Calculated properties

- cubic MoPtAl intermetallic (F4̄3m, #216): DFT (r2SCAN) volume per atom 17.7 Å3/atom
- K3BP2 (C2/c): r2SCAN+rVV10 volume per atom 28.4 Å3/atom; vs lab value: volume = 29.20 Å³/atom (diffraction)
- hexagonal Cu₅Al intermetallic (P6̄2m, #189): DFT (r2SCAN) volume per atom 11.8 Å3/atom
- orthorhombic CsPbIBr₂ (Imma, #74): HSE06+D3 volume per atom 41.8 Å3/atom
- rhombohedral BaPbSn₂O₆ (barium lead tin oxide) (R3, #146): hybrid DFT (HSE06) volume per atom 16.6 Å3/atom
- Ta5Ge3 (I4/mcm): DFT (r2SCAN) volume per atom 16.5 Å3/atom
- tetragonal La₄Mg intermetallic (I4/m, #87): DFT (r2SCAN) volume per atom 34.2 Å3/atom
- hexagonal CsLaO₂ (cesium lanthanum oxide) (P6₃/mmc, #194): DFT (r2SCAN) volume per atom 21.1 Å3/atom
- hexagonal CaO (calcium oxide) (P6₃/mmc, #194): DFT (r2SCAN) volume per atom 13.9 Å3/atom; vs lab value: CaO (Fm-3m): volume = 13.94 Å³/atom (298 K, diffraction)
- monoclinic PbSn₂As₃ (lead tin arsenide) (C2/m, #12): r2SCAN+rVV10 volume per atom 28.3 Å3/atom
- orthorhombic CsBiTa₂O₇ (cesium bismuth tantalum oxide) (Pmc2₁, #26): hybrid DFT (HSE06) volume per atom 15.8 Å3/atom
- tetragonal SrCaSi₂P₄ (I4̄, #82): r2SCAN+rVV10 volume per atom 22.0 Å3/atom
- BaCl2 (P-62m): r2SCAN+rVV10 volume per atom 28.8 Å3/atom; vs lab value: BaCl2 (Fm-3m): volume = 32.95 Å³/atom (diffraction)
- HgMnF6 (R-3): r2SCAN+U volume per atom 13.3 Å3/atom
- cubic LaC₂ (lanthanum carbide) (Pa3̄, #205): DFT (r2SCAN) volume per atom 17.9 Å3/atom; vs lab value: LaC2 (I4/mmm): volume = 16.95 Å³/atom (diffraction)
- trigonal KLi₃P (potassium lithium phosphide) (P3̄m1, #164): r2SCAN+rVV10 volume per atom 24.4 Å3/atom